Calculated properties

crystal	symmetry	case	theory	remark	static dielectric constant κ	expt.
SrSiAsP	I2₁2₁2₁	-	DFT (r2SCAN)	-	17	-
Ba2Zn2OSe2F2	I4/mmm	-	r2SCAN+D4	-	22	-
Ba₂SF₂	P3̄m1	-	DFT (PBEsol)	-	10	-
HfZnF₆	R3̄	-	r2SCAN+D3(BJ)	-	7	-
α-gallia	-	[11̄00] axis strained uniaxially by +1.5%	DFT (r2SCAN)	-	15	Ga2O3 (alpha, corundum, R-3c): static permittivity = 18.01 (film, along c, 300 K, infrared ellipsometry with LST relation)
PbTiZn₂O₆	R3	-	DFT (PBEsol)	-	31	-
palladium(IV) fluoride	Fdd2	+1.6% (001) biaxial strain	DFT (r2SCAN)	doubtful	5	-
Mg2Zn4S5Se	P3m1	-	DFT (PBEsol)	-	8	-
CoSrO₆Br	P312	[0001] axis strained uniaxially by -0.5%	DFT (PBEsol)	doubtful	13	-
AlScPAs	R3m	-	r2SCAN+D3(BJ)-ATM	-	11	-
SnBaLiNaO₄	I4̄	-	DFT (r2SCAN)	-	10	-
LaRbO₂	P6₃/mmc	fixed KLaO₂ cell	DFT (PBEsol)	-	16	-
GaIn₂Sc₃N₆	P3̄m1	-	DFT (PBEsol)	-	45	-
BaSrTi2N4	I-4	-	DFT (r2SCAN)	-	19	-
NaTlCdTe2	C2/m	-	DFT (PBEsol)	doubtful	19	-
Al₂Te₂S	P1	-	DFT (PBEsol)	doubtful	11	-
Sc₂LiNaTe₄	I4̄	-	DFT (r2SCAN)	-	8	-
ScHOSe	P2₁/m	-	DFT (PBEsol)	-	17	-
Hf₂GeN₄	I4̄2d	-	DFT (r2SCAN)	-	27	-
AlInN2	P-4m2	+3% uniaxial strain along [100]	DFT (PBEsol)	doubtful	11	-
α-VBiPbO₅	-	pressure: 10 GPa	DFT (PBEsol)	-	26	-
ordered Sr₀.₅Ca₀.₅S₃	P4̄	-	DFT (r2SCAN)	-	16	-
Al₆PAs₃Sb₂	P4̄m2	-	DFT (PBEsol)	doubtful	12	-
8H-zinc(II) sulfide	P6₃mc	+1.6% (112̄0) biaxial strain	DFT (PBEsol)	-	9	ZnS (sphalerite, F-43m): static permittivity = 8.32 (single crystal, clamped (constant strain))